huntite-type gadolinium aluminium borate | r²SCAN (remark: without LO-TO splitting) | top zone-centre optical mode: 1354 1/cm; vs experimental value: highest zone-centre phonon = 1352 cm⁻¹ (powder, IR absorption in KBr)
ErRhSi (Pnma) | r²SCAN (remark: without LO-TO splitting) | top zone-centre optical mode: 337 1/cm
hexagonal rubidium trichloromanganate | r²SCAN+U+rVV10 (remark: has imaginary modes; without LO-TO splitting) | top zone-centre optical mode: 313 1/cm
CuZn(OH)₃Cl (P2₁/m) | r²SCAN+rVV10 (remark: without LO-TO splitting) | top zone-centre optical mode: 3660 1/cm
Ag₇ZnF₁₂ (silver zinc fluoride) (R-3) | r²SCAN (remark: without LO-TO splitting) | top zone-centre optical mode: 400 1/cm
IrSi₃P₂ (P1) | r²SCAN (remark: without LO-TO splitting) | top zone-centre optical mode: 552 1/cm
BaAlSbSe4 (P21/m) | r²SCAN+rVV10 (remark: has imaginary modes; without LO-TO splitting) | top zone-centre optical mode: 408 1/cm
La-In compound LaIn₂ (Imma) | r²SCAN (remark: without LO-TO splitting) | top zone-centre optical mode: 155 1/cm
C₈H₁₆Ba₂O₁₄ (P-1) | r²SCAN+rVV10 (remark: without LO-TO splitting) | top zone-centre optical mode: 3578 1/cm
Mn2Hf3S8 (C2/m) | r²SCAN (remark: without LO-TO splitting) | top zone-centre optical mode: 376 1/cm
HfZr₃O₈ (hafnium zirconium oxide) (P-1) | r²SCAN (remark: without LO-TO splitting) | top zone-centre optical mode: 756 1/cm
2H-molybdenum(IV) selenide | r²SCAN+rVV10 (remark: without LO-TO splitting) | top zone-centre optical mode: 356 1/cm; vs experimental value: MoSe2 (2H, P63/mmc): highest zone-centre phonon = 353 cm⁻¹ (few layers, film, 2 layers, 300 K, confocal Raman)
La2Cu2O5 (C2/m) | r²SCAN (remark: without LO-TO splitting) | top zone-centre optical mode: 612 1/cm
KSnAs (P63mc) | r²SCAN+rVV10 (remark: without LO-TO splitting) | top zone-centre optical mode: 223 1/cm
MgInSb (magnesium indium antimonide) (Pnma) | r²SCAN+rVV10 (remark: without LO-TO splitting) | top zone-centre optical mode: 247 1/cm
Rb2AuBi (Cmcm) | r²SCAN+rVV10 (remark: without LO-TO splitting) | top zone-centre optical mode: 151 1/cm
rock-salt calcium monotelluride (Fm-3m) | r²SCAN+rVV10 (remark: without LO-TO splitting) | top zone-centre optical mode: 163 1/cm
ErCu₃O₂(SeO₃)₂Cl (Pmmn) | r²SCAN (remark: without LO-TO splitting) | top zone-centre optical mode: 820 1/cm
A-type Pr2O3 (P-3m1) | r²SCAN (remark: without LO-TO splitting) | top zone-centre optical mode: 455 1/cm; vs experimental value: highest zone-centre phonon = 413 cm⁻¹ (single crystal, Raman spectroscopy)
inverse spinel nickel thioindate (Imma) | r²SCAN (remark: without LO-TO splitting) | top zone-centre optical mode: 370 1/cm
KSn(SO₄)F (P-1) | r²SCAN (remark: without LO-TO splitting) | top zone-centre optical mode: 1183 1/cm
Ba3P3N7 (P2/c) | r²SCAN (remark: without LO-TO splitting) | top zone-centre optical mode: 1102 1/cm
Sr₂V₃O₈(OH) (P2₁/m) | r²SCAN+U (remark: has imaginary modes; without LO-TO splitting) | top zone-centre optical mode: 3129 1/cm
MgCoGe2O6 (P-1) | r²SCAN+U (remark: without LO-TO splitting) | top zone-centre optical mode: 840 1/cm